DFT results

| crystal | symmetry | experimental value | functional | average volume per atom [Å³ per atom] |
|---|---|---|---|---|
| PdCsHBr₆ | P-1, triclinic | - | r2SCAN+rVV10 | 30.6 |
| BaSr3Bi2O | I4mm | - | r2SCAN+rVV10 | 32.6 |
| Ag₄PdBa₇ | Cm, monoclinic | - | r2SCAN meta-GGA | 42.2 |
| Np₃LiNa₃Se₈ | R-3m, rhombohedral | - | r2SCAN+rVV10 | 26.4 |
| C22H22N4NiO4 | P-1 | - | r2SCAN+rVV10 | 9.7 |
| SrRuRhSi2 | I-4m2 | - | r2SCAN meta-GGA | 18.1 |
| Tl₃CsSe₂ | C2/m, monoclinic | - | r2SCAN+rVV10 | 34.8 |
| SnTl₂TeO₆ | P-31c, trigonal | - | r2SCAN+rVV10 | 17.2 |
| GaRh₂Ba₂ | R-3m, rhombohedral | - | r2SCAN+rVV10 | 31.1 |
| Tc₂AgRbO₈ | C2/m, monoclinic | - | r2SCAN meta-GGA | 16.8 |
| RuEu₃O₇ | Cmcm, orthorhombic | volume = 13.16 Å³/atom (294 K, diffraction) | r2SCAN meta-GGA | 13.2 |
| Zn₆RhMg₂ | P4₂/mnm, tetragonal | - | r2SCAN meta-GGA | 14.7 |
| GdRbSeS | R3m, rhombohedral | - | r2SCAN+rVV10 | 29.1 |
| HfEr₂Na₂S₆ | C2/m, monoclinic | - | r2SCAN meta-GGA | 23.3 |
| AgIO₂F₂ | Cmcm, orthorhombic | - | r2SCAN+rVV10 | 16.2 |
| Ag₆Si₂O₇ | C2/m, monoclinic | volume = 14.11 Å³/atom (diffraction) | r2SCAN meta-GGA | 14.2 |